First-principles data

crystal	space group	case	functional	remark	calculated bandgap energy [eV]	expt.
monoclinic gadolinium pyrosilicate	No. 14	-	HSE06 hybrid DFT	-	6.43	-
rhombohedral NaSbTe2	No. 166	-	an optimally tuned hybrid with spin-orbit coupling	-	0.93	NaSbTe2 (alloy, Fm-3m): band gap = 0.47 eV
monoclinic KZn2Po2	No. 14	-	r2SCAN meta-GGA	-	0.97	-
FeAlSb	F-43m	-	r²SCAN+rVV10	-	0.00	-
LiAl2SbO6	Pmn21	no spin	r²SCAN+rVV10	-	4.37	-
orthorhombic InWN3	No. 67	-	r²SCANh	-	1.93	-
trigonal ScGa2CrSe6	No. 156	-	r²SCAN+rVV10	-	1.06	-
rhombohedral NaSrRuTcO6	No. 146	-	r2SCAN meta-GGA	-	0.07	-
trigonal CaMnIrO6	No. 163	-	r2SCAN meta-GGA	-	0.66	-
trigonal aluminium arsenate	No. 152	-	r2SCAN meta-GGA	-	5.02	-
monoclinic Ag2OF	No. 10	-	r2SCAN meta-GGA	-	0.00	-
orthorhombic boric oxide	No. 60	-	GW (G0W0@r²SCAN)	-	12.05	B2O3 (phase not stated): band gap = 9.0 eV
orthorhombic Zn3Bi	No. 63	-	r²SCAN+rVV10	-	0.00	-
monoclinic BiRuTaO7	No. 4	-	r²SCAN+rVV10	-	0.50	-
NbO2F	Imma	-	DD-RSH-CAM with spin-orbit coupling	-	4.64	NbO2F (alloy, Pm-3m): band gap = 3.29 eV (UV-vis diffuse reflectance)
monoclinic Sc2SnO4	No. 14	-	r²SCAN+rVV10	-	2.10	-
BeAl2Sn2N4	P3m1	-	r²SCAN+rVV10	-	0.34	-
Nd4Ru2O9	P-4	-	HSE06 hybrid DFT	4f levels left out	1.39	-
orthorhombic CuTeCl	No. 73	-	optB86b-vdW	-	0.40	CuTeCl (I41/amd): optical gap = 1.4 eV (single crystal, 298 K, spectral reflectance)
Cr4SeS5	Iba2	-	r²SCAN+rVV10	-	0.53	-
monoclinic Ni2Sc2O5	No. 14	-	r²SCAN+U	-	3.21	-
orthorhombic LaCuSeS	No. 59	-	HSE06 hybrid DFT	-	0.23	-
orthorhombic Fe2In3GaO9	No. 63	-	r²SCAN+U	-	2.21	-
Mn2ZrS4	P4122	-	r²SCAN+rVV10	-	0.29	-